First-principles data

ZnTlInO4 (space group R3m) was studied in DFT (r2SCAN), where its calculated smallest direct gap equals 0.366 eV.
Co2BO3F (space group Pnma) was studied in PBE+U, where its formation energy equals -2.1 eV per atom.
LaYAl2O6 (space group R32) (+2.4% biaxial strain in the (0001) plane, other dimensions held) was studied in HSE06@PBE, where its calculated smallest direct gap equals 6.812 eV.
Within PET-OMat-S (machine-learned potential), HfNbC2 (space group P-6m2) is found to have a formation energy of -0.2 eV per atom.
Experimentally, LiH (Fm-3m) has a volume of 8.16 Å³/atom (diffraction). LiH (space group P6_3/mmc) was studied in DFT-PBEsol (remark: doubtful), where its volume equals 9 Å³ per atom.
ordered CaHf0.5Zr0.5O3 (space group P4/mmm) was studied in SevenNet-0 (machine-learned potential) (remark: without LO-TO splitting), where its highest zone-center phonon frequency equals 816 cm⁻¹.
Within LAK, Mo3Mn3Pt2 (space group P-6m2) (under uniaxial strain of +2.4% in the [1-100] direction) is found to have a calculated band gap of 0.0 eV.
palmierite-type Sr3P2O8 (biaxially strained by +1.6% in the (0001) plane, cell otherwise fixed) was studied in mBJ, where its calculated band gap equals 7.5 eV.
In experiments on Fe3Si (Fm-3m), the shear modulus is 88 GPa (experimental value quoted from Rausch and Kayser) and the Young's modulus is 203.07 GPa. Fe3Si (space group Pm-3m) was studied in DFT-PBEsol (remark: doubtful), where its density of states within about 0.2 eV of the Fermi level equals 0.802 states/eV per atom, its spin polarisation near the Fermi level equals -61.55 %, its shear modulus (Hill average) equals 70.78 GPa, its Young's modulus (Hill average) equals 192.2 GPa, its elastic constant C11 equals 260.5 GPa and its elastic constant C12 equals 206.8 GPa.
Within DFT-PBE, CsSnI2Br (space group P4/mmm) (ε_biax = +0.8% in the (001) plane) is found to have a volume of 48 Å³ per atom.
Within SevenNet-l3i5 (machine-learned potential), Mg7La (space group P4/mmm) (-2% biaxial strain in the (001) plane) (remark: without LO-TO splitting) is found to have a highest zone-center phonon frequency of 202 cm⁻¹.
Within HSE06@PBE, a free-standing 2D crystal of GeTe is found to have a calculated band gap of 0.9 eV.
Within DFT-PBEsol, Al3As2Sb (space group P3m1) (under uniaxial strain of +0.75% in the [0001] direction) (remark: without LO-TO splitting) is found to have a highest zone-center phonon frequency of 365 cm⁻¹.
TiNbSi4 (space group Amm2) was studied in PET-OMAD-S (machine-learned potential), where its lowest optical phonon at the zone centre (negative if imaginary) equals 158.6 cm⁻¹.
Within TPSS, K2SeO (space group P6_3mc) is found to have a hole mass (harmonic mean over directions) of 1.103 m_e.
ordered Ga0.75In0.25N (space group P-43m) was studied in WC, where its volume equals 12 Å³ per atom.
InGa3P4 (space group Amm2) (on the lattice of InGa3As4) was studied in PBEsol0, where its calculated smallest direct gap equals 1.491 eV.
Within DFT-PBEsol, Ca3Mg3N4 (space group P2/m) is found to have a volume of 16 Å³ per atom.
Within DFT-PBE, In2GaAl3N6 (space group Cm) (ε_biax = -3.6% in the (001) plane) (remark: doubtful) is found to have a hole mass (harmonic mean over directions) of 1.058 m_e.
K3TaNb2O9 (space group Cm) (ε_biax = +2% in the (100) plane) was studied in HSE06@PBE, where its calculated band gap equals 3.9 eV.
ordered InP0.8Sb0.1As0.1 (space group Pm) was studied in DFT-PBE, where its formation energy equals -0.2 eV per atom.
SiGe (space group P63/mmc) was studied in GFN1-xTB (tight binding), where its density of states within about 0.2 eV of the Fermi level equals 0.493 states/eV per atom, its mean Fermi velocity equals 6.300 10⁵ m/s, its shear modulus (Hill average) equals 34.34 GPa, its Young's modulus (Hill average) equals 92.84 GPa and its energy relative to the Cm structure equals 383.7 meV/atom.
As measured, MoAl5 (R-3c) has a volume of 15.47 Å³/atom (diffraction). MoAl5 (space group R-3c) was studied in EAM (force field) (remark: doubtful: it relaxed to a cell whose proportions differ from the given one's by over 8%), where its volume equals 17 Å³ per atom.
Cs2AgSbI6 (space group P4/mmm) (+3.6% biaxial strain in the (100) plane) was studied in DFT-PBEsol, where its lattice constant c equals 12.51 Å, its density equals 4.707 g/cm³, its mean distance to the nearest neighbour equals 3.153 Å, its shortest distance from I to its first shell of neighbours equals 2.899 Å, its longest distance from I to its first shell of neighbours equals 3.238 Å and its strain normal to the (100) plane equals -1.717 %.